{"formula": "CsPbErCl6", "sg": "P312", "xc": "r²SCAN+rVV10", "volume [Å³/atom]": 36.3}
{"formula": "zinc tetracyanonickelate", "sg": "P4_2/mcm", "xc": "r2SCAN", "volume [Å³/atom]": 17.8}
{"formula": "C6H6I2N2O", "sg": "P-1", "experiment": "volume 13.46 Å³/atom (293 K, diffraction)", "xc": "r²SCAN+rVV10", "volume [Å³/atom]": 13.0}
{"formula": "La2B2C3", "sg": "C2/m", "xc": "r2SCAN", "volume [Å³/atom]": 16.3}
{"formula": "ScCo2NiC", "sg": "P4/mmm", "xc": "r2SCAN", "volume [Å³/atom]": 11.4}
{"formula": "AgBi3Te5", "sg": "C2/m", "xc": "r²SCAN+rVV10", "volume [Å³/atom]": 33.0}
{"formula": "MnPd2O6", "sg": "P-31m", "xc": "r²SCAN+rVV10", "volume [Å³/atom]": 10.9}
{"formula": "Pb2TiGeO6", "sg": "P4mm", "xc": "r2SCAN", "volume [Å³/atom]": 13.1}
{"formula": "Cs2VCl4F2", "sg": "C2/m", "xc": "r²SCAN+U+rVV10", "volume [Å³/atom]": 25.7}
{"formula": "ErCoSi", "sg": "Pnma", "xc": "r2SCAN", "volume [Å³/atom]": 16.2}
{"formula": "ScPSe4", "sg": "C2/m", "xc": "r²SCAN+rVV10", "volume [Å³/atom]": 25.8}
{"formula": "BiCoOsO6", "sg": "P312", "xc": "r²SCAN+U", "volume [Å³/atom]": 12.0}